Relaxed structures from a DFT study of Pb on Ge's site in GeO2 (P3121)

They can include metastable forms and reference structures, such as a clean host or a free molecule. Learned potentials proposed many of the starting structures, and made any amorphous part.

A periodic cell (Ge23O48Pb), relaxed in HSE06 with forces of up to 0.20 eV/Å left:
72
Lattice="-4.9875 -8.6387 0 -9.9751 0 0 0 0 -11.3487" pbc="T T T"
Ge -11.07 -2.035 -11.313
O -6.625 -0.31 -11.058
O -4.336 -4.575 -10.929
O -9.224 -4.764 -10.787
O -1.668 -0.478 -10.803
O -8.687 -7.355 -9.983
O -14.003 -7.116 -10.023
O -11.297 -3.149 -9.987
O -6.242 -2.854 -9.984
Pb -12.811 -8.628 -9.454
Ge -7.648 -8.637 -9.457
Ge -5.266 -4.21 -9.493
Ge -10.254 -4.424 -9.424
O -11.223 -5.784 -8.929
O -6.306 -5.487 -8.928
O -9.008 -1.511 -8.892
O -3.697 -1.281 -8.93
O -6.652 -8.157 -8.114
O -4.235 -3.872 -8.131
O -9.325 -4.055 -7.99
O -11.604 -8.324 -7.856
Ge -6.075 -6.601 -7.603
Ge -3.616 -2.352 -7.565
Ge -11.024 -6.736 -7.47
Ge -8.7 -2.508 -7.5
O -4.416 -6.857 -7.121
O -7.019 -2.636 -7.064
O -9.368 -6.905 -6.999
O -1.989 -2.607 -7.018
O -6.89 -6.011 -6.174
O -4.515 -1.71 -6.222
O -11.909 -6.017 -6.147
O -9.464 -1.823 -6.094
Ge -13.57 -6.26 -5.696
Ge -6.155 -1.951 -5.709
Ge -8.525 -6.235 -5.634
Ge -1.15 -1.988 -5.623
O -4.229 -4.726 -5.189
O -1.735 -0.426 -5.154
O -9.181 -4.717 -5.106
O -6.763 -0.43 -5.141
O -13.771 -7.354 -4.354
O -8.697 -7.309 -4.274
O -11.275 -3.061 -4.263
O -6.25 -3.011 -4.329
Ge -5.221 -4.308 -3.82
Ge -7.762 -0.002 -3.784
Ge -2.718 -0.002 -3.783
Ge -10.208 -4.334 -3.749
O -6.287 -5.583 -3.308
O -3.712 -1.332 -3.293
O -11.235 -5.633 -3.239
O -8.783 -1.29 -3.217
O -4.199 -3.924 -2.459
O -11.755 -8.21 -2.424
O -6.723 -8.216 -2.411
O -9.221 -3.914 -2.377
Ge -11.144 -6.69 -1.857
Ge -6.14 -6.653 -1.945
Ge -8.588 -2.381 -1.871
Ge -3.548 -2.404 -1.929
O -4.478 -6.815 -1.473
O -6.929 -2.623 -1.415
O -1.913 -2.63 -1.389
O -9.505 -6.934 -1.341
O -6.979 -6.033 -0.55
O -4.391 -1.733 -0.566
O -12.009 -6.005 -0.502
O -9.413 -1.782 -0.45
Ge -3.716 -6.124 -0.07
Ge -6.048 -1.899 -0.093
Ge -8.606 -6.286 -0.001

A periodic cell (Ge23O48Pb, charge -1, net moment 1 μB), relaxed in HSE06:
72
Lattice="-4.9875 -8.6387 0 -9.9751 0 0 0 0 -11.3487" pbc="T T T"
Ge -11.034 -2.115 -11.272
O -6.576 -0.198 -11.146
O -4.346 -4.469 -10.983
O -9.25 -4.809 -10.771
O -1.614 -0.539 -10.799
O -8.614 -7.371 -10.009
O -4.208 -6.993 -10.026
O -11.331 -3.256 -9.985
O -6.242 -2.764 -10.037
Pb -12.894 -8.617 -9.453
Ge -5.282 -4.125 -9.546
Ge -2.584 0.001 -9.465
Ge -10.272 -4.513 -9.386
O -11.225 -5.878 -8.891
O -6.344 -5.377 -8.941
O -9.154 -1.644 -8.918
O -3.623 -1.266 -8.916
O -4.259 -3.831 -8.162
O -6.588 -8.101 -8.14
O -9.34 -4.162 -7.949
O -11.541 -8.444 -7.773
Ge -6.035 -6.525 -7.664
Ge -3.612 -2.341 -7.559
Ge -8.742 -2.569 -7.54
Ge -11.006 -6.859 -7.438
O -4.386 -6.774 -7.153
O -7.05 -2.675 -7.093
O -9.325 -6.94 -6.996
O -2.006 -2.651 -6.977
O -6.854 -5.989 -6.204
O -4.534 -1.693 -6.236
O -11.865 -6.073 -6.115
O -9.447 -1.908 -6.077
Ge -6.195 -1.927 -5.776
Ge -13.541 -6.247 -5.705
Ge -8.482 -6.239 -5.659
Ge -11.102 -2.042 -5.601
O -4.168 -4.701 -5.189
O -1.687 -0.462 -5.155
O -9.174 -4.752 -5.093
O -6.793 -0.433 -5.131
O -13.815 -7.362 -4.385
O -6.247 -2.994 -4.386
O -8.632 -7.31 -4.289
O -11.259 -3.106 -4.237
Ge -5.205 -4.264 -3.857
Ge -7.807 -0.004 -3.792
Ge -2.666 -0.006 -3.792
Ge -10.191 -4.385 -3.726
O -6.274 -5.545 -3.355
O -3.647 -1.338 -3.297
O -11.233 -5.655 -3.195
O -8.826 -1.289 -3.208
O -4.2 -3.892 -2.484
O -11.798 -8.21 -2.441
O -6.676 -8.188 -2.429
O -9.163 -3.944 -2.389
Ge -6.121 -6.606 -1.987
Ge -8.562 -2.396 -1.88
Ge -3.511 -2.402 -1.92
Ge -11.19 -6.719 -1.802
O -4.464 -6.728 -1.514
O -6.888 -2.569 -1.461
O -1.884 -2.66 -1.374
O -9.53 -6.957 -1.339
O -7.001 -5.995 -0.611
O -4.354 -1.692 -0.589
O -12.047 -5.972 -0.484
O -9.388 -1.863 -0.439
Ge -6.034 -1.779 -0.139
Ge -8.605 -6.302 -0.022
Ge -3.767 -6.068 -0.047

A periodic cell (Ge23O48Pb, charge -2), relaxed in HSE06 with forces of up to 0.12 eV/Å left:
72
Lattice="-4.9875 -8.6387 0 -9.9751 0 0 0 0 -11.3487" pbc="T T T"
Ge -8.592 -6.285 -11.33
Ge -10.959 -2.087 -11.293
O -6.623 -0.38 -10.928
O -1.549 -0.52 -10.755
O -9.205 -4.788 -10.724
O -4.484 -5.765 -10.179
O -6.073 -3.092 -10.117
O -8.605 -7.373 -9.984
O -11.255 -3.203 -9.979
Pb -13.214 -8.335 -9.643
Ge -2.615 -0.046 -9.477
Ge -5.247 -4.405 -9.377
Ge -10.221 -4.455 -9.333
O -8.968 -1.646 -8.993
O -11.191 -5.819 -8.882
O -3.673 -1.301 -8.94
O -6.496 -5.325 -8.543
O -4.101 -3.913 -8.154
O -6.632 -8.186 -8.125
O -11.775 -8.386 -7.918
O -9.317 -4.103 -7.89
Ge -8.654 -2.5 -7.578
Ge -3.58 -2.373 -7.577
Ge -11.094 -6.902 -7.49
Ge -6.175 -6.647 -7.47
O -4.484 -6.911 -7.115
O -6.986 -2.684 -7.072
O -1.956 -2.591 -7.007
O -9.433 -7.042 -6.941
O -11.931 -6.078 -6.155
O -4.49 -1.721 -6.246
O -9.398 -1.845 -6.112
O -6.956 -6.286 -5.968
Ge -6.15 -1.922 -5.765
Ge -13.588 -6.31 -5.726
Ge -11.046 -2.018 -5.617
Ge -8.626 -6.45 -5.528
O -4.354 -4.794 -5.322
O -6.732 -0.406 -5.151
O -1.675 -0.488 -5.072
O -9.19 -4.897 -5.013
O -6.248 -2.969 -4.371
O -13.768 -7.374 -4.345
O -11.199 -3.131 -4.295
O -8.778 -7.541 -4.183
Ge -5.23 -4.285 -3.901
Ge -7.743 -0.022 -3.791
Ge -10.177 -4.383 -3.681
Ge -2.682 -0.159 -3.671
O -6.343 -5.5 -3.313
O -3.562 -1.535 -3.202
O -8.722 -1.335 -3.212
O -11.248 -5.626 -3.124
O -4.053 -3.998 -2.689
O -11.747 -8.237 -2.426
O -6.633 -8.172 -2.404
O -9.139 -3.937 -2.359
Ge -6.129 -6.579 -1.97
Ge -11.143 -6.751 -1.788
Ge -8.474 -2.409 -1.844
Ge -3.505 -2.602 -1.71
O -4.461 -6.606 -1.484
O -6.826 -2.653 -1.398
O -1.747 -2.51 -1.444
O -9.488 -6.933 -1.317
O -4.415 -1.457 -0.72
O -6.991 -5.989 -0.573
O -12.007 -6.099 -0.43
Ge -3.677 -5.498 -0.366
O -9.311 -1.808 -0.438
O -3.721 -3.795 -0.278
Ge -5.969 -1.859 -0.038

A periodic cell (Ge23O48Pb, charge +1, net moment 1 μB), relaxed in HSE06 with forces of up to 0.11 eV/Å left:
72
Lattice="-4.9875 -8.6387 0 -9.9751 0 0 0 0 -11.3487" pbc="T T T"
Ge -11.112 -2.016 -11.323
O -4.338 -4.533 -10.948
O -6.723 -0.349 -10.876
O -9.221 -4.751 -10.811
O -1.698 -0.458 -10.813
O -4.167 -7.058 -10.12
O -8.706 -7.344 -9.973
O -11.298 -3.121 -9.983
O -6.252 -2.886 -9.943
Ge -7.663 -8.629 -9.455
Ge -10.248 -4.396 -9.452
Ge -5.237 -4.232 -9.472
Pb -13.112 -8.376 -9.079
O -11.217 -5.753 -8.927
O -6.289 -5.493 -8.908
O -8.978 -1.525 -8.863
O -3.706 -1.274 -8.92
O -6.6 -8.175 -8.144
O -4.187 -3.893 -8.133
O -9.302 -4.066 -8.016
O -11.482 -8.298 -7.927
Ge -6.065 -6.619 -7.601
Ge -3.596 -2.359 -7.564
Ge -10.924 -6.692 -7.48
Ge -8.675 -2.547 -7.467
O -4.355 -6.912 -7.185
O -9.281 -6.895 -7.008
O -6.997 -2.65 -7.042
O -1.967 -2.612 -7.027
O -11.864 -6.045 -6.162
O -4.492 -1.725 -6.217
O -6.819 -6.044 -6.144
O -9.453 -1.814 -6.095
Ge -13.521 -6.289 -5.712
Ge -6.124 -1.97 -5.687
Ge -8.467 -6.241 -5.609
Ge -11.116 -1.991 -5.627
O -4.212 -4.773 -5.204
O -1.739 -0.434 -5.155
O -9.151 -4.72 -5.127
O -6.733 -0.445 -5.122
O -13.754 -7.388 -4.389
O -8.686 -7.312 -4.261
O -11.264 -3.073 -4.273
O -6.231 -3.043 -4.324
Ge -5.213 -4.353 -3.833
Ge -10.198 -4.349 -3.777
Ge -7.751 -0.024 -3.776
Ge -2.719 -0.022 -3.778
O -11.222 -5.661 -3.278
O -6.302 -5.613 -3.332
O -3.748 -1.329 -3.294
O -8.797 -1.305 -3.243
O -11.808 -8.215 -2.365
O -6.724 -8.248 -2.403
O -9.232 -3.933 -2.385
O -4.233 -3.931 -2.446
Ge -6.161 -6.671 -1.959
Ge -11.134 -6.685 -1.879
Ge -8.654 -2.38 -1.885
Ge -3.597 -2.397 -1.932
O -4.481 -6.788 -1.527
O -6.986 -2.558 -1.402
O -1.973 -2.633 -1.374
O -9.513 -6.958 -1.33
O -6.984 -6.033 -0.561
O -4.46 -1.695 -0.572
O -12.002 -6.001 -0.513
O -9.459 -1.764 -0.471
Ge -3.72 -6.062 -0.154
Ge -6.075 -1.992 -0.062
Ge -8.609 -6.283 -0.003

A periodic cell (Ge23O48Pb, charge +1, net moment 1 μB), relaxed in HSE06 with forces of up to 0.27 eV/Å left:
72
Lattice="-4.9875 -8.6387 0 -9.9751 0 0 0 0 -11.3487" pbc="T T T"
Ge -11.084 -2.028 -11.309
O -4.346 -4.523 -10.94
O -6.695 -0.361 -10.929
O -9.205 -4.758 -10.794
O -1.667 -0.469 -10.801
O -4.122 -7.027 -10.088
O -8.709 -7.369 -10
O -11.283 -3.138 -9.979
O -6.244 -2.875 -9.951
Ge -7.659 -8.637 -9.461
Ge -5.241 -4.23 -9.459
Ge -10.241 -4.418 -9.438
Pb -13.084 -8.469 -9.193
O -11.222 -5.77 -8.938
O -6.293 -5.495 -8.913
O -8.995 -1.573 -8.877
O -3.702 -1.284 -8.932
O -6.618 -8.169 -8.141
O -4.202 -3.883 -8.117
O -9.297 -4.09 -7.999
O -11.52 -8.316 -7.945
Ge -6.078 -6.615 -7.593
Ge -3.601 -2.349 -7.56
Ge -10.971 -6.722 -7.493
Ge -8.675 -2.566 -7.459
O -4.391 -6.906 -7.153
O -9.328 -6.926 -7.006
O -6.992 -2.636 -7.048
O -1.972 -2.602 -7.022
O -11.891 -6.044 -6.176
O -6.871 -6.02 -6.166
O -4.494 -1.699 -6.218
O -9.449 -1.83 -6.091
Ge -13.545 -6.279 -5.709
Ge -6.126 -1.95 -5.688
Ge -8.513 -6.242 -5.628
Ge -11.117 -1.983 -5.625
O -4.219 -4.751 -5.207
O -1.713 -0.414 -5.161
O -9.186 -4.72 -5.131
O -6.746 -0.429 -5.123
O -13.755 -7.359 -4.363
O -8.69 -7.307 -4.267
O -11.276 -3.054 -4.262
O -6.223 -3.011 -4.316
Ge -10.214 -4.339 -3.773
Ge -5.207 -4.327 -3.832
Ge -7.758 -0.006 -3.771
Ge -2.701 0.001 -3.789
O -11.236 -5.652 -3.274
O -6.289 -5.588 -3.325
O -3.711 -1.322 -3.303
O -8.793 -1.296 -3.236
O -11.814 -8.207 -2.356
O -6.711 -8.225 -2.41
O -9.239 -3.927 -2.386
O -4.214 -3.917 -2.449
Ge -6.147 -6.652 -1.958
Ge -11.137 -6.677 -1.875
Ge -8.643 -2.381 -1.888
Ge -3.554 -2.39 -1.946
O -4.473 -6.78 -1.51
O -6.971 -2.58 -1.42
O -1.935 -2.632 -1.374
O -9.51 -6.942 -1.343
O -6.979 -6.027 -0.561
O -4.429 -1.702 -0.584
O -11.996 -5.992 -0.504
O -9.428 -1.765 -0.457
Ge -3.712 -6.046 -0.141
Ge -6.04 -2.024 -0.09
Ge -8.604 -6.285 -0.009

A periodic cell (Ge23O48Pb, charge +2), relaxed in DD-RSH-CAM:
72
Lattice="-4.9875 -8.6387 0 -9.9751 0 0 0 0 -11.3487" pbc="T T T"
Ge -11.148 -2.17 -11.33
Ge -6.038 -1.634 -10.993
O -4.358 -4.528 -10.93
O -9.057 -4.762 -10.711
O -1.383 -0.605 -10.546
O -8.557 -7.419 -10.093
O -6.708 -0.097 -10.15
O -3.998 -6.906 -10.013
O -11.268 -3.289 -10.047
O -6.118 -2.782 -9.747
Pb -9.216 -0.116 -9.647
Ge -10.189 -4.489 -9.45
Ge -5.189 -4.193 -9.447
Ge -2.605 0 -9.433
O -11.123 -5.902 -9.184
O -8.969 -1.879 -8.99
O -6.262 -5.406 -8.887
O -3.589 -1.238 -8.834
O -11.65 -8.606 -8.715
O -6.357 -8.079 -8.345
O -4.08 -3.887 -8.175
Ge -11.066 -7.022 -7.903
O -9.398 -4.152 -7.946
Ge -6.14 -6.514 -7.583
Ge -3.57 -2.386 -7.53
Ge -8.721 -2.664 -7.416
O -9.514 -7.128 -7.157
O -4.556 -6.833 -7.044
O -7.084 -2.738 -6.965
O -1.985 -2.594 -6.935
O -11.987 -6.488 -6.554
O -7.156 -6.125 -6.292
O -4.57 -1.781 -6.285
O -9.518 -1.738 -6.222
Ge -8.776 -6.361 -5.77
Ge -13.506 -6.332 -5.758
Ge -6.146 -2.056 -5.68
Ge -1.135 -1.944 -5.587
O -9.259 -4.807 -5.184
O -4.002 -4.79 -5.125
O -6.74 -0.545 -5.144
O -1.833 -0.458 -5.12
O -13.603 -7.355 -4.388
O -8.833 -7.383 -4.391
O -6.131 -3.121 -4.346
O -11.061 -2.957 -4.213
Ge -12.616 -8.615 -3.785
Ge -7.812 -8.626 -3.793
Ge -5.062 -4.349 -3.822
Ge -10.036 -4.246 -3.74
O -6.089 -5.645 -3.366
O -11.093 -5.48 -3.209
O -3.831 -1.242 -3.187
O -8.642 -1.2 -3.133
O -6.828 -8.154 -2.46
O -11.666 -8.087 -2.452
O -9.021 -3.772 -2.401
O -4.306 -3.803 -2.359
Ge -6.122 -6.669 -2.003
Ge -11.096 -6.573 -1.899
Ge -3.775 -2.257 -1.81
Ge -8.522 -2.239 -1.784
O -4.523 -6.893 -1.39
O -9.524 -6.841 -1.282
O -2.143 -2.514 -1.311
O -7.007 -2.089 -0.988
O -6.949 -6.027 -0.634
O -12.056 -5.921 -0.614
O -9.541 -1.736 -0.453
O -4.494 -1.512 -0.401
Ge -3.718 -6.004 -0.17
Ge -8.529 -6.251 -0.026

A periodic cell (Ge23O48Pb), relaxed in DD-RSH-CAM with forces of up to 0.16 eV/Å left:
72
Lattice="-4.9875 -8.6387 0 -9.9751 0 0 0 0 -11.3487" pbc="T T T"
Ge -11.079 -2.05 -11.315
O -6.642 -0.372 -11.045
O -4.326 -4.62 -10.9
O -9.215 -4.815 -10.754
O -1.67 -0.528 -10.767
O -13.951 -7.142 -10.054
O -8.648 -7.387 -10.026
O -11.24 -3.165 -10.012
O -6.207 -2.892 -10.017
Pb -12.774 -8.631 -9.455
Ge -7.63 -8.637 -9.457
Ge -5.24 -4.214 -9.494
Ge -10.228 -4.42 -9.423
O -11.19 -5.745 -8.897
O -6.249 -5.471 -8.904
O -8.957 -1.488 -8.86
O -3.659 -1.248 -8.887
O -4.224 -3.821 -8.164
O -6.653 -8.107 -8.15
O -9.314 -4.012 -8.018
O -11.623 -8.262 -7.869
Ge -6.085 -6.587 -7.601
Ge -3.628 -2.334 -7.563
Ge -11.044 -6.704 -7.464
Ge -8.702 -2.497 -7.495
O -4.46 -6.829 -7.088
O -9.419 -6.869 -6.967
O -7.053 -2.614 -7.028
O -2.039 -2.592 -6.979
O -4.557 -1.729 -6.254
O -11.954 -6.028 -6.169
O -6.937 -6.03 -6.209
O -9.507 -1.854 -6.121
Ge -13.583 -6.274 -5.693
Ge -6.161 -1.967 -5.704
Ge -8.537 -6.249 -5.634
Ge -1.161 -2.01 -5.622
O -4.233 -4.775 -5.152
O -9.183 -4.763 -5.075
O -6.766 -0.481 -5.11
O -1.724 -0.475 -5.12
O -13.731 -7.38 -4.383
O -6.21 -3.036 -4.361
O -8.65 -7.337 -4.31
O -11.24 -3.085 -4.289
Ge -10.194 -4.333 -3.75
Ge -5.208 -4.309 -3.817
Ge -7.744 -0.001 -3.784
Ge -2.69 -0.002 -3.783
O -6.253 -5.559 -3.281
O -3.665 -1.304 -3.257
O -11.196 -5.607 -3.207
O -8.743 -1.263 -3.188
O -11.757 -8.159 -2.456
O -4.201 -3.877 -2.49
O -6.712 -8.168 -2.445
O -9.224 -3.865 -2.414
Ge -11.151 -6.675 -1.862
Ge -6.151 -6.631 -1.945
Ge -8.6 -2.365 -1.874
Ge -3.558 -2.391 -1.93
O -4.522 -6.785 -1.445
O -6.972 -2.611 -1.394
O -1.959 -2.611 -1.355
O -9.547 -6.914 -1.31
O -7.029 -6.048 -0.589
O -4.44 -1.768 -0.6
O -12.043 -6.027 -0.538
O -9.455 -1.808 -0.483
Ge -3.717 -6.136 -0.074
Ge -6.065 -1.931 -0.1
Ge -8.618 -6.304 -0.004

A periodic cell (Ge23O48Pb, charge -1, net moment 1 μB), relaxed in DD-RSH-CAM with forces of up to 0.11 eV/Å left:
72
Lattice="-4.9875 -8.6387 0 -9.9751 0 0 0 0 -11.3487" pbc="T T T"
Ge -11.045 -2.127 -11.278
O -6.615 -0.271 -11.144
O -4.334 -4.515 -10.961
O -1.618 -0.588 -10.762
O -9.234 -4.859 -10.735
O -8.576 -7.408 -10.057
O -4.158 -7.02 -10.053
O -6.208 -2.811 -10.063
O -11.266 -3.262 -10.002
Pb -12.867 -8.618 -9.453
Ge -7.553 -8.638 -9.464
Ge -5.252 -4.138 -9.548
Ge -10.241 -4.501 -9.383
O -11.19 -5.833 -8.863
O -6.279 -5.373 -8.924
O -9.097 -1.617 -8.897
O -3.587 -1.227 -8.867
O -6.593 -8.052 -8.174
O -4.24 -3.782 -8.198
O -9.324 -4.116 -7.973
O -11.572 -8.374 -7.77
Ge -6.046 -6.513 -7.655
Ge -3.625 -2.322 -7.558
Ge -8.735 -2.551 -7.536
Ge -11.023 -6.815 -7.433
O -4.431 -6.746 -7.115
O -7.078 -2.648 -7.057
O -9.371 -6.895 -6.969
O -2.057 -2.63 -6.938
O -4.575 -1.711 -6.268
O -6.904 -6.003 -6.24
O -11.907 -6.069 -6.138
O -9.49 -1.938 -6.104
Ge -6.198 -1.946 -5.761
Ge -13.552 -6.26 -5.703
Ge -8.498 -6.248 -5.656
Ge -11.114 -2.056 -5.605
O -9.175 -4.79 -5.064
O -4.176 -4.752 -5.15
O -6.795 -0.488 -5.1
O -1.676 -0.504 -5.12
O -13.77 -7.388 -4.415
O -6.203 -3.024 -4.413
O -8.587 -7.339 -4.327
O -11.229 -3.118 -4.261
Ge -5.193 -4.277 -3.85
Ge -7.787 -0.004 -3.792
Ge -2.64 -0.007 -3.792
Ge -10.178 -4.371 -3.733
O -6.248 -5.531 -3.331
O -3.603 -1.309 -3.256
O -11.189 -5.624 -3.168
O -8.783 -1.263 -3.178
O -11.797 -8.156 -2.474
O -6.666 -8.147 -2.463
O -4.201 -3.854 -2.512
O -9.17 -3.893 -2.427
Ge -6.136 -6.59 -1.984
Ge -8.573 -2.382 -1.881
Ge -3.528 -2.394 -1.921
Ge -11.193 -6.699 -1.818
O -4.508 -6.696 -1.492
O -6.931 -2.573 -1.438
O -9.572 -6.939 -1.306
O -1.935 -2.646 -1.336
O -7.053 -6.016 -0.651
O -4.405 -1.736 -0.615
O -12.075 -5.999 -0.521
O -9.434 -1.89 -0.476
Ge -3.762 -6.084 -0.058
Ge -6.055 -1.823 -0.14
Ge -8.618 -6.321 -0.023

A periodic cell (Ge23O48Pb, charge -2), relaxed in DD-RSH-CAM with forces of up to 0.16 eV/Å left:
72
Lattice="-4.9875 -8.6387 0 -9.9751 0 0 0 0 -11.3487" pbc="T T T"
Ge -8.597 -6.318 -11.331
Ge -10.965 -2.092 -11.303
O -6.633 -0.474 -10.889
O -9.186 -4.852 -10.689
O -1.54 -0.565 -10.717
O -4.454 -5.71 -10.189
O -6.021 -3.147 -10.162
O -8.556 -7.415 -10.024
O -11.194 -3.223 -10.021
Pb -13.185 -8.342 -9.659
Ge -2.587 -0.054 -9.467
Ge -5.226 -4.411 -9.36
Ge -10.191 -4.449 -9.342
O -8.952 -1.587 -8.961
O -3.615 -1.291 -8.9
O -11.152 -5.777 -8.848
O -6.436 -5.318 -8.512
O -6.641 -8.14 -8.141
O -4.126 -3.869 -8.148
O -11.807 -8.314 -7.934
O -9.303 -4.044 -7.931
Ge -8.668 -2.465 -7.577
Ge -3.591 -2.361 -7.564
Ge -11.115 -6.861 -7.486
Ge -6.176 -6.64 -7.459
O -4.52 -6.907 -7.07
O -7.026 -2.629 -7.064
O -2.003 -2.578 -6.957
O -9.489 -7.012 -6.907
O -4.535 -1.728 -6.277
O -11.975 -6.083 -6.175
O -9.443 -1.868 -6.134
O -7.002 -6.307 -6
Ge -6.163 -1.93 -5.769
Ge -13.6 -6.332 -5.717
Ge -11.06 -2.033 -5.607
Ge -8.64 -6.468 -5.528
O -4.359 -4.846 -5.29
O -6.743 -0.453 -5.123
O -9.191 -4.946 -4.977
O -1.663 -0.53 -5.032
O -13.728 -7.4 -4.365
O -6.23 -3.003 -4.426
O -11.161 -3.154 -4.314
O -8.74 -7.566 -4.213
Ge -5.227 -4.287 -3.915
Ge -7.729 -0.027 -3.786
Ge -10.164 -4.386 -3.684
Ge -2.659 -0.152 -3.664
O -6.314 -5.48 -3.305
O -3.52 -1.5 -3.158
O -8.683 -1.314 -3.177
O -11.208 -5.605 -3.085
O -4.076 -3.937 -2.733
O -11.753 -8.19 -2.453
O -6.627 -8.115 -2.441
O -9.15 -3.896 -2.389
Ge -6.138 -6.548 -1.977
Ge -11.149 -6.742 -1.789
Ge -8.488 -2.404 -1.844
Ge -3.504 -2.607 -1.723
O -4.5 -6.544 -1.466
O -6.87 -2.657 -1.379
O -1.777 -2.461 -1.424
O -9.532 -6.942 -1.275
O -4.455 -1.526 -0.743
O -7.039 -6.009 -0.616
O -12.042 -6.139 -0.453
O -9.339 -1.845 -0.459
Ge -3.67 -5.492 -0.368
O -3.651 -3.816 -0.346
Ge -5.976 -1.915 -0.051

A periodic cell (Ge23O48Pb, charge +1, net moment 1 μB), relaxed in DD-RSH-CAM with forces of up to 0.12 eV/Å left:
72
Lattice="-4.9875 -8.6387 0 -9.9751 0 0 0 0 -11.3487" pbc="T T T"
Ge -11.119 -2.037 -11.322
O -4.33 -4.579 -10.922
O -6.744 -0.402 -10.853
O -9.22 -4.805 -10.776
O -1.698 -0.512 -10.78
O -4.119 -7.098 -10.147
O -8.66 -7.372 -10.011
O -11.242 -3.139 -10.005
O -6.213 -2.914 -9.974
Ge -7.639 -8.627 -9.456
Ge -5.212 -4.229 -9.475
Ge -10.226 -4.399 -9.446
Pb -13.086 -8.369 -9.087
O -11.183 -5.723 -8.892
O -6.221 -5.48 -8.888
O -3.665 -1.236 -8.875
O -8.938 -1.484 -8.826
O -6.594 -8.126 -8.18
O -4.181 -3.834 -8.168
O -9.292 -4.021 -8.043
O -11.516 -8.228 -7.912
Ge -6.056 -6.608 -7.606
Ge -3.603 -2.336 -7.56
Ge -10.941 -6.655 -7.461
Ge -8.683 -2.53 -7.468
O -4.376 -6.894 -7.165
O -9.323 -6.851 -6.979
O -7.035 -2.618 -7.017
O -2.01 -2.594 -6.988
O -6.849 -6.071 -6.182
O -11.905 -6.042 -6.177
O -4.534 -1.744 -6.247
O -9.492 -1.85 -6.118
Ge -13.534 -6.3 -5.713
Ge -6.134 -1.98 -5.689
Ge -8.465 -6.252 -5.613
Ge -11.124 -2.017 -5.62
O -4.23 -4.822 -5.179
O -9.143 -4.765 -5.093
O -6.738 -0.491 -5.096
O -1.728 -0.489 -5.119
O -13.717 -7.413 -4.425
O -6.194 -3.062 -4.361
O -8.632 -7.337 -4.299
O -11.228 -3.107 -4.298
Ge -10.179 -4.357 -3.775
Ge -5.205 -4.351 -3.836
Ge -7.74 -0.023 -3.782
Ge -2.693 -0.024 -3.779
O -6.272 -5.589 -3.312
O -3.699 -1.307 -3.258
O -11.177 -5.645 -3.244
O -8.762 -1.281 -3.217
O -4.242 -3.886 -2.48
O -11.81 -8.173 -2.408
O -6.716 -8.2 -2.435
O -9.235 -3.887 -2.417
Ge -6.173 -6.649 -1.965
Ge -11.148 -6.68 -1.879
Ge -8.669 -2.364 -1.892
Ge -3.608 -2.388 -1.931
O -4.525 -6.751 -1.502
O -7.038 -2.542 -1.368
O -9.561 -6.943 -1.296
O -2.02 -2.62 -1.335
O -7.034 -6.051 -0.603
O -4.508 -1.732 -0.603
O -12.043 -6.031 -0.545
O -9.504 -1.789 -0.507
Ge -3.729 -6.08 -0.15
Ge -6.092 -2.014 -0.068
Ge -8.622 -6.303 -0.007
